Computed values

LaB2C2 (P4/mbm), +1% biaxial strain in the (001) plane by GGA-PBE -> lattice parameter a 5.456 Å, lattice constant c 3.965 Å, volumetric mass density 5.194 g/cm³, average nearest-neighbor distance 1.812 Å, min. La–1NN distance 2.851 Å, d_max from La to its first coordination shell 2.897 Å [expt.: unstrained LaB2C2 (P4/mbm): a = 5.402, c = 3.959 Å (diffraction)]
Cd4SSe2Te (Pm) by GGA-PBEsol -> lattice parameter a 7.057 Å, lattice parameter b 4.327 Å, lattice constant c 7.495 Å, volumetric mass density 5.568 g/cm³, average nearest-neighbor distance 2.600 Å, conventional-cell β 90.12 deg
H2O (Cmc21) by MACE-MPA-0+D3(BJ) (machine-learned potential) -> E_form -1.3 eV per atom [expt.: H2O (ice I (hexagonal), P63/mmc): formation enthalpy = -292.72 kJ/mol, or -1.0113 eV/atom (273 K)]
K3CsCl4 (R-3m) by PBE+D3(BJ) -> computed minimum vertical band gap 4.871 eV
Zn5FeTe6 (P3m1) by PET-OMat-S (machine-learned potential) -> volume 30 Å3/atom
InSc2N3 (P-3m1), +1% biaxial strain in the (0001) plane by DFT-LDA (remark: without LO-TO splitting) -> ω_max(Γ) 618 cm^-1
VCrS4 (Imma), at 2 GPa by r²SCAN -> magnetization M 0.5 Bohr magnetons per atom
In3PAs2 (Pmm2), +2% biaxial strain in the (001) plane by r²SCAN -> lattice parameter a 4.359 Å, lattice parameter b 13.08 Å, lattice constant c 5.897 Å, volumetric mass density 5.188 g/cm³, average nearest-neighbor distance 2.614 Å, min. P–1NN distance 2.585 Å
Cd4S3Te (P3m1) by vdW-DF-C09 -> volume 27 Å3/atom
body-centered cubic titanium by r²SCAN -> density of states within about 0.2 eV of the Fermi energy 2.221 states/eV per atom, average vF 3.040 10⁵ m/s
Zr2NTe (Pmm2), +1.5% biaxial strain in the (100) plane by GGA-PBE -> volume 19 Å3/atom
indium (Pm-3m) by MS2 -> density of states within about 0.2 eV of the Fermi energy 0.514 states/eV per atom